Computed values

According to r2SCAN meta-GGA, MAX-phase Hf$_2$SnN has a mean atomic volume of 16.6 Å³ per atom.
At the r2SCAN meta-GGA level, KPdS2 [C2/m] shows a mean atomic volume of 23.4 Å³ per atom.
According to r2SCAN meta-GGA, ScTiNi$_2$C$_4$ [P4mm, tetragonal] has a mean atomic volume of 9.7 Å³ per atom.
According to r2SCAN meta-GGA, Cu4TiS4 [I-42m] has a mean atomic volume of 17.2 Å³ per atom.
According to r²SCAN+rVV10, Cs$_2$HgTe$_4$ [I$\bar{4}$2d, tetragonal] has a mean atomic volume of 45.6 Å³ per atom.
According to r²SCAN+rVV10, the francium aluminum chloride Fr3AlCl6 [P4_2/m] has a mean atomic volume of 31.5 Å³ per atom.
According to r2SCAN meta-GGA, Ca$_2$Rh$_3$Be [R$\bar{3}$m, rhombohedral] has a mean atomic volume of 16.6 Å³ per atom.
According to r²SCAN+rVV10, KSbSe$_2$ [P$\bar{1}$, triclinic] has a mean atomic volume of 30.2 Å³ per atom. Experimentally, it has a volume of 30.48 Å³/atom (diffraction).
At the r²SCAN+U level, K$_2$Fe(SO$_4$)F$_2$ [P$\bar{1}$, triclinic] shows a mean atomic volume of 16.1 Å³ per atom.
According to rev-vdW-DF2, BeSe [P4/nmm] has a mean atomic volume of 18.5 Å³ per atom.
At the r2SCAN meta-GGA level, ErS$_2$ [P$\bar{6}$2m, hexagonal] shows a mean atomic volume of 19.7 Å³ per atom.
According to r2SCAN meta-GGA, Li$_2$EuBO$_4$ [I$\bar{4}$2m, tetragonal] has a mean atomic volume of 9.2 Å³ per atom.